First-principles data

[r²SCAN] RuZn5 (space group I4, tetragonal), non-spin-polarized: volume = 15 Å^3/atom
[r²SCAN+rVV10] potassium triniobate (space group Cmcm, orthorhombic): volume = 15 Å^3/atom; vs experiment: volume 14.91 Å³/atom (diffraction)